DFT results

Calculations on a (10-10) slab of wurtzite cadmium sulfide in P6₃mc, No. 186 (thickness t = 10.7 Å) with PBE+D3(BJ) yield an ionization potential of 6.0 eV. In experiments on CdS (P63mc), the ionisation energy is 7.21 eV.
With PBEsol, we obtain for the (0001) surface of ilmenite-type LiTaO3 in R-3 (4.8 Å film) an ionization potential of 6.6 eV.
Calculations on a nanosheet of silver nitrite (AgNO₂) in Imm2, No. 44 (5-layer slab) with optB86b-vdW yield an ionization potential of 6.7 eV.
With PBE+D3, we obtain for the (11-20) surface of Zn5S3Se2 in R3m (3.9 Å film) an ionization potential of 6.1 eV.
Calculations on a nanosheet of Ga₆SeS₅ in Cm, No. 8 (2-layer slab) with PBE0@PBE (remark: doubtful) yield an ionization potential of 6.8 eV.
Calculations on the (10-10) surface of 2H-CuGaO2 in P63/mmc (7.6 Å film) with LDA yield an ionization potential of 5.3 eV.
With HSE06@PBE, we obtain for a (10-10) slab of Cs₅RbCl₆ in P-3m1, No. 164 (thickness t = 4.2 Å) an ionization potential of 5.9 eV.
With PBE, we obtain for a (010) slab of alumotantite (aluminum tantalate) (thickness t = 16.9 Å) an ionization potential of 7.0 eV.
With PBE+D4, we obtain for the (110) surface of CuPN2 in I-42d (6.2 Å film) an ionization potential of 5.6 eV.
Calculations on a nanosheet of tungstenite (tungsten disulfide) in P6₃/mmc, No. 194 (1-layer) with BLYP yield an ionization potential of 5.5 eV. In experiments on WS2 (R3m), the ionisation energy is 5.74 eV (film, 1 layer).
With PBEsol, we obtain for the (11-20) surface of SnGe in R-3m (4.3 Å film, hydrogen-capped) an ionization potential of 4.9 eV.
With PBE, we obtain for a nanosheet of Pt₄Se₃S₃Te₂ (remark: doubtful) an ionization potential of 4.7 eV.
With PBE, we obtain for neutral V_{Se} in a sheet of Ge₂SSe (32-atom simulation cell) (remark: doubtful) an ionization potential of 4.7 eV.
With PBE+D3(BJ), we obtain for a sheet of AlPN2 an ionization potential of 6.3 eV.
With PBE, we obtain for a nanosheet of WSeTe (remark: doubtful) an ionization potential of 5.3 eV.
With HSE06@PBE, we obtain for a nanosheet of monoclinic indium monoselenide in C2/m, No. 12 (1-layer) an ionization potential of 5.8 eV.